compound	space group	system	functional	remark	result	measured
Cd2ZnF6	P-3m1	-	mBEEF	-	calculated minimum vertical band gap 3.349 eV	-
TeAsCl	P63mc, hexagonal	-	r²SCAN+rVV10	-	average electron effective mass 0.21 mₑ	-
intermetallic TiRhAl5	P4/mmm, tetragonal	-	GGA-PBEsol	-	formation energy per atom -0.55 eV per atom	-
Ru2Al3	I4/mmm	-	r²SCAN+rVV10+SOC	-	density of states N(E) averaged over approximately E_F ± 0.2 eV 0.247 states/eV per atom	-
lanthanum scandium sulfide (LaSc3S4)	Pm-3m, cubic	-	HSE12	without LO-TO splitting	maximum zone-center phonon frequency (no LO-TO splitting) 391 1/cm	-
intermetallic HfRu2Cd	P4/mmm, tetragonal	-	GGA-PBEsol	-	volume 16.1 Å^3/atom	-
yttrium indium aluminum nitride (Y2InAlN4)	P3m1, trigonal	-	WC	-	volume 15.6 Å^3/atom	-
intermetallic NiAuBi3	P21/m, monoclinic	-	GGA-PBEsol	-	lowest optical phonon frequency at Γ (imaginary shown as negative) 30.57 1/cm	-
Sc2S2Te	Immm, orthorhombic	-	r²SCAN	-	a 3.914 angstrom; lattice parameter b 5.092 angstrom; unit cell dimension c 12.63 angstrom; ρ_calc 3.715 g/cm3; mean NN distance 2.637 angstrom; distance from sulfur to the closest atom in its first coordination shell 2.569 angstrom	-
intermetallic IrCu	Pm-3m, cubic	-	HSE	-	calculated E_g 0.00 eV	-
HfTi2N2	Immm	at 7.5 GPa	vdW-DF3-opt2	-	volume 11.8 Å^3/atom	-
iridium indium boride (Ir2In2B)	Immm, orthorhombic	P = 3 GPa	MACE-MPA-0 (machine-learned potential)	-	lowest optical phonon frequency at Γ (imaginary shown as negative) 80.90 1/cm	-
Zn2Cd2SeTe3	C2, monoclinic	-	MACE-MPA-0 (machine-learned potential)	-	lowest optical phonon frequency at Γ (imaginary shown as negative) 43.97 1/cm	-
intermetallic SrZnInAl2	Imm2, orthorhombic	-	HSE	-	density of states N(E) averaged over approximately E_F ± 0.2 eV 0.183 states/eV per atom	-
magnesium cobalt antimonide (MgCoSb)	F-43m, cubic	-	HSE	-	density of states N(E) averaged over approximately E_F ± 0.2 eV 0.597 states/eV per atom; Fermi velocity averaged over the Fermi surface 6.805 10⁵ m/s	-
cesium tin bromide (CsSnBr3)	I4/mcm, tetragonal	-	SevenNet-0+D3(BJ) (machine-learned potential)	-	formation energy per atom -1.49 eV per atom	-
sphalerite zinc telluride	-	-	mBEEF	-	volume 29.2 Å^3/atom	volume 28.08 Å³/atom (diffraction)
MgIn2ZrN4	I-42m	-	TM	-	m_h* (harmonic average over directions) 2.297 mₑ	-
Zn2Al2S2Se3	P-3m1, trigonal	-	HSE06+D3	-	calculated E_g 1.29 eV	-
HfGeSe	P4/nmm, tetragonal	-	rev-vdW-DF2	-	calculated E_g 0.00 eV	-
Cd2Be2S3Se	R3m, rhombohedral	-	GGA-PBEsol	-	average electron effective mass 0.21 mₑ	-
Na2CdSnS3Se	Cm, monoclinic	-	GGA-PBEsol	doubtful	static relative permittivity 7.7	-
LiAg3I4	I-42m	+2% biaxial strain in the (001) plane	PBEsol+D3	-	calculated minimum vertical band gap 2.079 eV	-
Cd2Mn3SSe4	R3m, rhombohedral	-	GGA-PBEsol	not the ground state	formation energy per atom -0.36 eV per atom	-